{"formula": "Ni3Te2", "sg": "P2_1/m", "case": "under biaxial strain of +1% in the (001) plane", "xc": "PET-MAD-S 1.6 (machine-learned potential)", "cell volume per atom [Å3/atom]": 17, "experiment": "unstrained Ni3Te2 (P21/m): volume 17.41 Å³/atom (diffraction)"}
{"formula": "tausonite (strontium titanate)", "case": "under biaxial strain of +1% in the (001) plane", "xc": "GGA-PBE", "cell volume per atom [Å3/atom]": 12, "experiment": "unstrained SrTiO3 (Pm-3m): volume 11.85 Å³/atom (diffraction)"}
{"formula": "ordered Ba0.8Ca0.2ZrO3", "sg": "Cmmm", "case": "uniaxial [001] strain of +2%", "xc": "rigid-ion Morse (force field)", "cell volume per atom [Å3/atom]": 15}
{"formula": "ordered ZnS0.5Te0.5", "sg": "R3m", "case": "under biaxial strain of -1.6% in the (0001) plane", "xc": "GGA-PBEsol", "cell volume per atom [Å3/atom]": 23}
{"formula": "ordered GeS0.25Se0.75", "sg": "Pm", "case": "under biaxial strain of -3% in the (001) plane", "xc": "rev-vdW-DF2", "cell volume per atom [Å3/atom]": 22}
{"formula": "ordered Si0.5Sn0.5", "sg": "Cm", "xc": "MACE-MPA-0 (machine-learned potential)", "cell volume per atom [Å3/atom]": 27}
{"formula": "LaMn3Si2", "sg": "P6/mmm", "case": "non-spin-polarized", "xc": "DFT-LDA", "cell volume per atom [Å3/atom]": 14}
{"formula": "Pd2LiBi", "sg": "P4/mmm", "case": "P4/mmm order with 67% unlike pairs", "xc": "SevenNet-0 (machine-learned potential)", "cell volume per atom [Å3/atom]": 18}
{"formula": "AuInSi", "sg": "I4mm", "xc": "rev-vdW-DF2", "cell volume per atom [Å3/atom]": 20}
{"formula": "hcp tin", "xc": "GGA-PBE", "cell volume per atom [Å3/atom]": 28, "experiment": "Sn (I41/amd): volume 27.05 Å³/atom (diffraction)"}
{"formula": "TiV3Co4Si4", "sg": "Pm", "case": "uniaxial [100] strain of +1.6%", "xc": "PET-OMat-S (machine-learned potential)", "cell volume per atom [Å3/atom]": 12}
{"formula": "wurtzite BP", "sg": "P63mc", "xc": "r²SCAN", "cell volume per atom [Å3/atom]": 12, "experiment": "BP (F-43m): volume 11.68 Å³/atom (diffraction)"}
{"formula": "CuZnSTe", "sg": "R3m", "xc": "r²SCAN", "cell volume per atom [Å3/atom]": 22}
{"formula": "FeTl2F8", "sg": "P2_1/c", "xc": "PBE+U", "cell volume per atom [Å3/atom]": 15}
{"formula": "ordered Sn0.6Ge0.4", "sg": "P4/mbm", "case": "uniaxial [110] strain of -0.5%", "xc": "GGA-PBE", "cell volume per atom [Å3/atom]": 24}
{"formula": "high-temperature clinoenstatite (magnesium metasilicate)", "case": "uniaxial [001] strain of +2%", "xc": "PET-MAD-S 1.6 (machine-learned potential)", "cell volume per atom [Å3/atom]": 11, "experiment": "unstrained MgSiO3 (Pbca): volume 10.43 Å³/atom (diffraction)"}
{"formula": "ZrTiFeCo3", "sg": "P-3m1", "xc": "GGA-PBE", "cell volume per atom [Å3/atom]": 13}
{"formula": "Zr2Pd3AlCl2", "sg": "I-4m2", "xc": "PBE+D3(BJ)", "cell volume per atom [Å3/atom]": 20}
{"formula": "ordered Pd2Ge0.5Si0.5", "sg": "P-6", "case": "under biaxial strain of -0.75% in the (0001) plane", "xc": "GGA-PBE", "cell volume per atom [Å3/atom]": 15}
{"formula": "Ti2NbN3", "sg": "I4/mmm", "case": "under biaxial strain of +1.2% in the (001) plane", "xc": "GGA-PBEsol", "cell volume per atom [Å3/atom]": 10}
{"formula": "NiAgCu2", "sg": "R3m", "xc": "GGA-PBEsol", "cell volume per atom [Å3/atom]": 13}
{"formula": "LiInTe2", "sg": "P3m1", "xc": "DFT-LDA", "cell volume per atom [Å3/atom]": 31}
{"formula": "MgRuSn4", "sg": "I4/mcm", "case": "under biaxial strain of -1.2% in the (001) plane", "xc": "GGA-PBE", "cell volume per atom [Å3/atom]": 22, "experiment": "unstrained MgRuSn4 (I4/mcm): volume 21.21 Å³/atom (diffraction)"}
{"formula": "HfSnSi2O8", "sg": "I-4m2", "xc": "LAK", "cell volume per atom [Å3/atom]": 11}